Measurements on C2H2N4O12 (P21/c) find a = 7.549, b = 7.3, c = 8.376 Å (single crystal, 173 K, single-crystal X-ray diffraction, on the paper's own axes). r2SCAN+D3(BJ) predicts that C2H2N4O12 (No. 14) (+2.4% biaxial strain in the (010) plane) has a lattice parameter a of 7.790 angstrom, a b of 7.180 angstrom, a c-axis lattice parameter of 8.384 angstrom, a calculated density of 1.960 g/cc, a mean distance to the closest neighbouring atom of 1.214 angstrom and a minimum first-shell coordination distance d_min of O of 1.188 angstrom.
When unstrained LaSeF (P63/mmc) is measured, a = 4.217, c = 8.188 Å. DFT (PBEsol) gives LaSeF (No. 194) (-1% biaxial strain in the (0001) plane) a lattice parameter a of 4.134 angstrom, a c-axis lattice parameter of 8.187 angstrom, a calculated density of 6.491 g/cc, a mean distance to the closest neighbouring atom of 2.639 angstrom, a minimum first-shell coordination distance d_min of La of 2.387 angstrom and a maximum first-shell bond length around lanthanum of 2.387 angstrom.
DFT (r2SCAN) gives CoNiAgSb4 (C2/m) a lattice parameter a of 18.69 angstrom, a b of 4.229 angstrom, a c-axis lattice parameter of 7.350 angstrom, a calculated density of 8.215 g/cc, a mean distance to the closest neighbouring atom of 2.641 angstrom and an interaxial angle β in the conventional cell of 97.31 °.
hybrid DFT (HSE06) predicts that BeCaO2 (I-42d) (+1.5% biaxial strain in the (001) plane) has a lattice parameter a of 5.088 angstrom, a c-axis lattice parameter of 6.331 angstrom, a calculated density of 3.286 g/cc, a mean distance to the closest neighbouring atom of 1.842 angstrom, a minimum first-shell coordination distance d_min of Be of 1.678 angstrom and a maximum first-shell bond length around beryllium of 1.678 angstrom.
Measurements on unstrained RbIBr2 (orthorhombic, Pnma) find a density of 3.84 g/cm³. hybrid DFT (HSE06) gives RbIBr2 (No. 166) (-1.2% uniaxial strain along [0001]) a lattice parameter a of 5.655 angstrom, a c-axis lattice parameter of 24.14 angstrom, a calculated density of 2.774 g/cc, a mean distance to the closest neighbouring atom of 2.908 angstrom, a minimum first-shell coordination distance d_min of I of 2.703 angstrom and a maximum first-shell bond length around iodine of 2.703 angstrom.
r2SCAN+rVV10 predicts that SnTaMoS6 (P3m1) (at 4.5 GPa) has a lattice parameter a of 3.391 angstrom, a c-axis lattice parameter of 16.69 angstrom, a calculated density of 5.876 g/cc, a mean distance to the closest neighbouring atom of 2.464 angstrom, a minimum first-shell coordination distance d_min of S of 2.433 angstrom and a maximum first-shell bond length around sulfur of 2.494 angstrom.
In experiments on ZnSnO3 (R-3), a = 5.284, c = 14.091 Å (powder, X-ray diffraction). hybrid DFT (HSE06) gives ilmenite-type ZnSnO3 (R-3) a lattice parameter a of 5.301 angstrom, a c-axis lattice parameter of 14.14 angstrom, a calculated density of 6.720 g/cc, a mean distance to the closest neighbouring atom of 2.036 angstrom, a minimum first-shell coordination distance d_min of O of 2.035 angstrom and a maximum first-shell bond length around oxygen of 2.308 angstrom.
r2SCAN+D3(BJ) predicts that Hf2Zr2S7Se (P3m1) has a lattice parameter a of 3.659 angstrom, a c-axis lattice parameter of 23.58 angstrom, a calculated density of 5.120 g/cc and a mean distance to the closest neighbouring atom of 2.559 angstrom.
hybrid DFT (HSE06) predicts that Al4PAsSb2 (No. 8) (+1.5% uniaxial strain along [001]) has a lattice parameter a of 13.68 angstrom, a b of 4.127 angstrom, a c-axis lattice parameter of 7.304 angstrom, a calculated density of 3.738 g/cc, a mean distance to the closest neighbouring atom of 2.478 angstrom and a minimum first-shell coordination distance d_min of As of 2.462 angstrom.
DFT (r2SCAN) gives Ge6Si5C3 (No. 8) (-1% uniaxial strain along [001]) a lattice parameter a of 25.76 angstrom, a b of 3.595 angstrom, a c-axis lattice parameter of 5.103 angstrom, a calculated density of 4.384 g/cc, a mean distance to the closest neighbouring atom of 2.067 angstrom and a minimum first-shell coordination distance d_min of Si of 1.909 angstrom.
In the lab, AuCl3 (P21/c) shows a = 6.57, b = 11.04, c = 6.44 Å (X-ray cell quoted from Acta Cryst. 11, on the paper's own axes). In the lab, AuCl3 (monoclinic, P21/c) at ambient pressure shows a density of 4.7 g/cm³ (298 K). r2SCAN+D3(BJ) predicts that AuCl3 (No. 14) (at 8 GPa) has a lattice parameter a of 5.815 angstrom, a b of 10.07 angstrom, a c-axis lattice parameter of 5.757 angstrom, a calculated density of 6.247 g/cc, a mean distance to the closest neighbouring atom of 2.271 angstrom and a minimum first-shell coordination distance d_min of Au of 2.254 angstrom.
rev-vdW-DF2 gives Sn3Se4Te2 (No. 8) (at 4.5 GPa) a lattice parameter a of 12.94 angstrom, a b of 3.933 angstrom, a c-axis lattice parameter of 8.956 angstrom, a calculated density of 6.816 g/cc, a mean distance to the closest neighbouring atom of 2.794 angstrom and an average nearest-neighbor distance at the 6-coordinate Sn site of 2.831 angstrom.